First-principles data

formula	space group	case	functional	calculated energy gap [eV]	lab value
Sc₂ZrAs₂S₂	Pmmm	-	rSCAN	0.00	-
MoSeTe	-	2D form	DFT-HSE06	1.76	-
Na₄SnO₄	P-1	+2% [001] uniaxial strain	PBE0@PBE	4.36	-
delafossite AgInO₂	-	-3.6% biaxial strain parallel to (10-10), zero out-of-plane strain	HSE06+D4	1.90	unstrained AgInO2 (α, delafossite, R-3m): band gap 1.9 eV
CaZn₂N₂	P-3m1	-	HSE06+D3(BJ)	1.74	band gap 1.9 eV (crystalline CaZn2N2, powder, 300 K, optical absorption)
Ti2W2CN	I-4m2	-	DFT (LDA)	0.00	-
ZrNbMn	Imma	+1.6% [001] uniaxial strain	PW91	0.00	-
InVP₂I₂	P-6m2	under biaxial strain of -0.5% in the (0001) plane	PBE+D3(BJ)	0.00	-
Ga₃AlN₄	Cm	Cm ordered phase, 42% dissimilar pairs	PBE0@PBE	4.00	Ga3AlN4 (alloy, P63mc): band gap 3.95 eV (film, 106 nm, 300 K, spectroscopic ellipsometry)
SrY₂CoO₅	Immm	non-spin-polarized	DFT-PBEsol	0.00	-
PdReS2Se2	P3m1	-	DFT-r2SCAN	0.00	-
wurtzite BeSe	P6₃mc	-	HSE06@PBE	4.16	BeSe (adamantine, F-43m): band gap 4.3 eV (300 K)
ZnCdPb₂O₄	P4mm	-	LDA+U	0.91	-
1T-SnS₂	-	-	PBE+D3(BJ)	1.23	band gap 2.1 eV (n-type)
CaHfAg2Sn4	P4/mmm	-1% uniaxial strain along [110]	DFT-PBEsol	0.00	-
rutile MgF₂	P4₂/mnm	-3% [100] uniaxial strain	HSE06@PBE	9.39	unstrained MgF2 (P42/mnm): band gap 12.4 eV (reflectance)